formula; space group; system; theory; result; lab value
hexagonal La2O3; P-3m1; -; PET-MAD-S 1.6 (machine-learned potential); mean atomic volume 16.3 Å³/atom; La2O3 (Ia-3): volume = 18.62 Å³/atom (diffraction)
PtIr2Si4; R-3m; at 3 GPa; DFT (r2SCAN); lowest ω_opt(Γ) (< 0 if imaginary) 58.92 1/cm; -